| Crystal | Space group | System | measured | Functional | Remark | Result |
|---|---|---|---|---|---|---|
| HfV2TiSi8 | Cm | -0.5% biaxial strain in the (001) plane | - | r²SCAN | - | D(E) averaged from about 0.4 eV below to about 0.4 eV above E_F 0.407 states/eV per atom; ΔE vs. the undeformed cell 0.519 meV per atom; half-trace of the in-plane stress tensor (compression negative) -1.185 GPa |
| ordered InTe0.5Se0.5 | P-6m2, no. 187 | (0001) in-plane biaxial strain of +4.5% | - | LDA | - | ΔE vs. the undeformed cell 25.75 meV per atom; half-trace of the in-plane stress tensor (compression negative) 2.731 GPa |
| SnZn4S5 | R3m, no. 160 | - | - | PBE | - | direction-averaged hole mass m_h (harmonic mean) 1.011 mₑ |
| WCrO6 | P4/mmm | - | - | MACE-MPA-0 (machine-learned potential) | - | frequency of the lowest Γ-point optical mode (negative values denote imaginary frequencies) -455.5 cm-1 |
| LuNi5 | P6/mmm, no. 191 | - | - | PBE | - | D(E) averaged from about 0.2 eV below to about 0.2 eV above E_F 1.023 states/eV per atom; spin polarization ratio near the Fermi energy -33.20 %; largest single-site spin moment (m_max) 0.372 Bohr magnetons |
| LuAu2 | I4/mmm, no. 139 | - | - | LDA | - | average volume per atom 19 Å^3/atom |
| CrTiN2 | P4/mmm, no. 123 | - | - | MACE-MPA-0 (machine-learned potential) | - | formation energy per atom -1.1 eV atom⁻¹ |
| HfNbSn2O8 | P-4m2, no. 115 | - | - | MACE-MPA-0 (machine-learned potential) | - | frequency of the lowest Γ-point optical mode (negative values denote imaginary frequencies) -55.93 cm-1 |
| In3Ga2N4As | Imm2, no. 44 | - | - | PBEsol | - | D(E) averaged from about 0.2 eV below to about 0.2 eV above E_F 0.083 states/eV per atom |
| K4Bi3 | Cmcm | - | - | PBE | - | D(E) averaged from about 0.4 eV below to about 0.4 eV above E_F 0.401 states/eV per atom |
| thorianite (thoria) | - | (001) in-plane biaxial strain of -2% | - | r²SCAN | doubtful | CBM effective mass 1.45 mₑ |
| Mg2TiGeO6 | R3, no. 146 | under biaxial strain of +1.6% in the (0001) plane, other dimensions fixed | - | MACE-MPA-0 (machine-learned potential) | - | ΔE vs. the undeformed cell 7.101 meV per atom; half-trace of the in-plane stress tensor (compression negative) 6.680 GPa |
| ordered In1.5Al0.5O3 | R-3, no. 148 | R3 configuration, 12% heteroatomic pairs | - | PBE | - | volumetric mass density 6.409 g/cc; mean nearest-neighbour (NN) spacing 2.054 Å; a-axis lattice constant 5.364 Å; unit-cell parameter c 29.16 Å |
| gamma-tungsten(VI) oxide | - | (001) in-plane biaxial strain of -1.6% | WO3 (monoclinic, P21/c): a = 7.297, b = 7.528, c = 7.68 Å (powder, P21/n setting, XRD Rietveld refinement, on the paper's own axes); unstrained WO3 (P21/c): density = 7.16 g/cm³ | PBEsol | - | a-axis lattice constant 7.501 Å; b lattice parameter 7.378 Å; unit-cell parameter c 7.748 Å; volumetric mass density 7.184 g/cc; mean nearest-neighbour (NN) spacing 1.810 Å; minimum distance from W to its nearest neighbors 1.778 Å |
| fcc nickel | - | - | saturation moment per atom = 0.616 μB (extrapolated to 0 K) | r2SCAN+rVV10 | - | net magnetic moment μ 0.7 μB per atom |
| Ca2ZrTiO6 | P4/mmm, no. 123 | - | - | PBE | - | formation energy per atom -3.1 eV atom⁻¹ |
| SnSiGe2O8 | P-1 | -0.5% biaxial strain in the (001) plane | - | r²SCAN | - | maximum distance from Si to its first-shell neighbors 1.856 Å; strain perpendicular to the (001) plane 0.341 % |
| La2ScAlO6 | P4/mmm, no. 123 | - | - | MACE-MPA-0 (machine-learned potential) | - | second-order elastic constant C44 96.18 GPa; Hill-averaged Poisson ratio 0.257; polycrystalline P-wave velocity 7.197 km s⁻¹; transverse elastic wave velocity in the polycrystal 4.119 km s⁻¹; θ_D^el 591.3 K |
| NbWO4 | I-4m2, no. 119 | (001) in-plane biaxial strain of +0.8% | - | PBE | - | average volume per atom 12 Å^3/atom |
| zinc-blende germanium carbide | F-43m, no. 216 | - | - | r²SCAN | - | average volume per atom 12 Å^3/atom |
| ZrTi3O8 | C222 | +2.4% biaxial strain in the (010) plane, other dimensions held | - | HSE03 | - | calculated direct band gap 3.331 eV |
| NiAuCu2Sn4 | P3m1, no. 156 | - | - | SCAN | - | average volume per atom 19 Å^3/atom |
| InAlN2 | P-6m2 | on the lattice of ScAlN2 | - | r²SCAN | - | CBM effective mass 0.20 mₑ |
| TaNbC2 | Imm2 | - | - | PET-MAD-S 1.6 (machine-learned potential) | - | frequency of the lowest Γ-point optical mode (negative values denote imaginary frequencies) 133.3 cm-1 |